DFT results

In3GaTe2Se2 [P3m1], uniaxially strained by +0.5% along [1-100] by SevenNet-0+D3(BJ) (machine-learned potential) → volume 31.2 Å³ per atom
Ge3Si3N8 [Pm], (100) plane strained biaxially by -0.5% by LDA → computed band gap 3.46 eV
PbSi4C3Ge2 [R3m] by rev-vdW-DF2 → formation energy 0.13 eV per atom
B2AlP3 [Imm2] by PBEsol → bulk modulus 131 GPa
WSeTe [P-6m2] by LDA → computed band gap 0.66 eV
Pb2SeTe [R-3m] by r²SCAN → computed band gap 0.78 eV [experiment: PbSe0.5Te0.5 (alloy, Fm-3m): band gap 0.3 eV (300 K, optical gap)]
PtCu3Al8 [C222], (100) plane strained biaxially by -3% by PBEsol (remark: doubtful) → energy relative to the unstrained cell 19.34 meV/atom
Zr2CN [P4/mmm] by LDA (remark: doubtful: it includes the strain energy of another functional's geometry) → formation energy -1.61 eV per atom
Cd3SeTe2 [Imm2], +0.75% biaxial strain in the (010) plane by WC → mean electron effective mass 0.05 electron masses
SiGe5P8 [Pm] by r²SCAN → lattice constant a 9.845 Å, lattice constant b 3.749 Å, lattice constant c 9.892 Å, density 3.332 g/cm³, mean distance to the nearest neighbour 2.297 Å, β of the conventional cell 119.3 °
SrAl2PbO6 [P4/mmm], 1.5 GPa by PBE → computed band gap 0.00 eV
wurtzite cadmium telluride by SevenNet-0 (machine-learned potential) → volume 36.4 Å³ per atom [experiment: CdTe (F-43m): volume 34.01 Å³/atom (diffraction)]
Ba4Ni2In2O9 [Fmmm] by r²SCAN → largest spin moment on one atom 1.360 μB
MgZn4O8 [F-43m], lattice parameters set to MgMn4O8 values by LDA (remark: doubtful) → density of states within about 0.4 eV of the Fermi level 1.106 states/eV per atom
CuSnO2 [P4/nmm] by PBEsol → volume 15.8 Å³ per atom
W3MoO12 [P4/mmm], shear strain of +1.12% between the [100] and [001] directions by PBEsol (remark: doubtful: the gap is so narrow that the bands may be inverted) → hole mass (harmonic mean over directions) 1.733 m_e
ZrVTe8 [P422], uniaxially strained by +0.5% along [110] by PET-OMat-S (machine-learned potential) → volume 31.0 Å³ per atom
Li16Nb2N8O [R-3] by PBE → formation energy -0.93 eV per atom
Sr2TiRuO6 [I4/m] by LDA → density of states within about 0.2 eV of the Fermi level 0.385 states/eV per atom, spin polarisation near the Fermi level -26.52 %, largest spin moment on one atom 1.141 μB
MnFePd3Ni3 [Pmm2] by PET-OMat-S (machine-learned potential) → shear modulus (Hill average) 75.49 GPa, Young's modulus (Hill average) 194.1 GPa
KBiHf2O6 [Amm2], (001) plane strained biaxially by +2.4% by PBE → computed band gap 3.28 eV
Cu (copper) by GFN1-xTB (tight binding) → bulk modulus 72 GPa [experiment: bulk modulus 138 GPa (293 K, 99.9% purity)]
HgSeWO6 [P-421m] by PBE → hole mass (harmonic mean over directions) 1.732 m_e
Ni5Zn4Ga [P4/m] by PET-OMat-S (machine-learned potential) → lowest optical phonon at the zone centre (negative if imaginary) 77.91 cm⁻¹
FeSe (iron selenide) [Cmme], (001) plane strained biaxially by +1% by rev-vdW-DF2 → density of states within about 0.4 eV of the Fermi level 0.653 states/eV per atom, largest spin moment on one atom 1.411 μB, energy relative to the unstrained cell 1.154 meV/atom, mean in-plane stress, positive in tension 1.021 GPa
TiTaNbC3 [P-3m1], P-3m1 ordered phase, 33% dissimilar pairs by SevenNet-0 (machine-learned potential) → shear modulus (Hill average) 131.5 GPa, Young's modulus (Hill average) 341.0 GPa, elastic constant C11 447.5 GPa, elastic constant C12 181.5 GPa, elastic constant C13 212.6 GPa, elastic constant C33 404.5 GPa
Cu3In2GaSe6 [P-4m2], +1% biaxial strain in the (001) plane by PBE0 → computed band gap 1.35 eV
InGa2Al3P6 [Pm], +0.5% biaxial strain in the (010) plane by PBEsol → volume 21.2 Å³ per atom
InTe, sheet by PET-OMAD-S (machine-learned potential) (remark: without LO-TO splitting) → highest zone-center phonon frequency 200 cm⁻¹
MnTe [Fm-3m], +1.5% biaxial strain in the (111) plane, other dimensions held by PBE (remark: not the ground state; doubtful: it includes the strain energy of another functional's geometry) → energy relative to the unstrained cell -12.21 meV/atom
GaAl3N4 [P-43m] by HSE06@PBE → computed band gap 4.68 eV [experiment: Al0.75Ga0.25N (alloy, wurtzite, P63mc): band gap 5.25 eV (film, 300 K, deep-UV photoluminescence)]
Mg3S2Te [P3m1] by PBE → density 2.763 g/cm³, mean distance to the nearest neighbour 2.518 Å, lattice constant a 4.205 Å, lattice constant c 10.39 Å, mean distance from the Mg site to its 4 nearest neighbours 2.589 Å